{"formula": "KVCl4", "sg": "I41/amd", "xc": "r²SCAN+U+rVV10", "E above hull [meV per atom]": 95, "calculated density [g/cm³]": 2.03}
{"formula": "RbTlHgCl6 (rubidium thallium mercury chloride)", "sg": "#149", "xc": "r²SCAN+rVV10", "m*_DOS (electrons) [m_e]": 0.88, "effective density of states in the conduction band at 300 K [cm⁻³]": 2.1e+19, "splitting between the lowest and second-lowest conduction bands [eV]": 1.13, "effective hole mass [m_e]": 10, "DOS effective mass m*_DOS (holes) [m_e]": 14, "effective density of states in the valence band at 300 K [cm⁻³]": 1.3e+21}
{"formula": "NaCdAuTe2 (sodium cadmium gold telluride)", "sg": "#49", "xc": "r²SCAN+rVV10", "volume [Å3/atom]": 29.6}
{"formula": "Bi2FeGaO6 (bismuth iron gallium oxide)", "sg": "#1", "xc": "r²SCAN+U shifted to the HSE06 gap", "direct optical absorption onset E_onset at 1 μm⁻¹ [eV]": 3.61, "calculated absorption onset energy minus bandgap [eV]": 0.35, "direct optical absorption onset E_onset at 10 μm⁻¹ [eV]": 3.87, "absorption coefficient at 589 nm from direct transitions [per μm]": 0.00, "ideal solar cell efficiency for a 0.5 μm thick absorber with direct absorption only [%]": 0.8}
{"formula": "Sr5Ga2Al3Sn intermetallic", "sg": "#187", "xc": "r²SCAN", "modulus of elasticity in shear [GPa]": 26.7, "elastic modulus (E) [GPa]": 65.6, "ν": 0.23, "calculated density [g/cm³]": 4.18, "bulk modulus −V(∂P/∂V) [GPa]": 40.2, "universal anisotropy index A^U": 0.02}
{"formula": "Ca2H3Cl", "sg": "P-3m1", "xc": "r²SCAN", "mean Bader basin volume V_Bader of Ca [Å3]": 12.9, "mean Bader basin volume V_Bader of H [Å3]": 9.8, "mean Bader basin volume V_Bader of Cl [Å3]": 28.7}
{"formula": "Cs2RbMgH5 (cesium rubidium magnesium hydride)", "sg": "#71", "xc": "r²SCAN", "conduction-band effective mass [m_e]": 0.58}
{"formula": "Gd16Ir4In4O (gadolinium iridium indium oxide)", "sg": "#216", "xc": "r²SCAN", "EFG tensor eigenvalue Vzz for In [×10²¹ V/m²]": 9.32, "indium electric field gradient (EFG) asymmetry parameter": 0.02, "abs(CQ) for In [MHz]": 174, "highest pure quadrupole resonance frequency of indium [MHz]": 29.0, "EFG tensor eigenvalue Vzz for O [×10²¹ V/m²]": -0.10, "oxygen electric field gradient (EFG) asymmetry parameter": 0.67}
{"formula": "La2IrPd3In2 intermetallic", "sg": "#156", "xc": "r²SCAN", "reflectivity at 450 nm [%]": 48, "reflectivity at 550 nm [%]": 47, "reflectivity at 633 nm [%]": 54, "reflectivity at 650 nm [%]": 57}
{"formula": "Rb3MgCd2F9 (rubidium magnesium cadmium fluoride)", "sg": "#164", "xc": "r²SCAN", "conduction-band effective mass [m_e]": 0.52}
{"formula": "half-Heusler HfRhSb", "sg": "F-43m", "xc": "r²SCAN", "conduction-band effective mass [m_e]": 1.30}
{"formula": "YZrFe10 intermetallic", "sg": "#47", "xc": "r²SCAN", "first-neighbor distance r(Fe–Fe) [Å]": 2.43, "nearest-neighbour Zr–Fe distance [Å]": 2.83, "nearest-neighbour Y–Fe distance [Å]": 2.93}
{"formula": "Ni2IrZn8 intermetallic", "sg": "#65", "xc": "r²SCAN", "ΔHf [eV/atom]": -0.17}
{"formula": "PdSeO3", "sg": "C2/m", "xc": "HSE", "calculated lowest direct bandgap [eV]": 2.19, "calculated Eg (with SOC) [eV]": 2.17, "observed": "PdSeO3 (P21/m): optical gap = 2.71 eV (nanostructure, 2 layers, UV-vis absorption)"}
{"formula": "Ni7GaAs2Te2", "sg": "I4/mmm", "xc": "r²SCAN", "unscreened Drude plasma energy [eV]": 4.73, "smallest principal value of unscreened ħω_p [eV]": 1.56, "energy of the lowest plasmon mode [eV]": 18.37, "LSPR quality factor −ε′/ε″ (λ = 633 nm)": 0.55, "solar absorptivity of the opaque material [%]": 32, "daylight transmittance of a 10 nm film [%]": 26}
{"formula": "RbTl2VCl5 (rubidium thallium vanadium chloride)", "sg": "#71", "xc": "r²SCAN+U+rVV10 shifted to the HSE06 gap", "direct optical absorption onset E_onset at 1 μm⁻¹ [eV]": 3.59, "calculated absorption onset energy minus bandgap [eV]": 0.11, "direct optical absorption onset E_onset at 10 μm⁻¹ [eV]": 5.54, "absorption coefficient at 589 nm from direct transitions [per μm]": 0.00, "ideal solar cell efficiency for a 0.5 μm thick absorber with direct absorption only [%]": 0.9}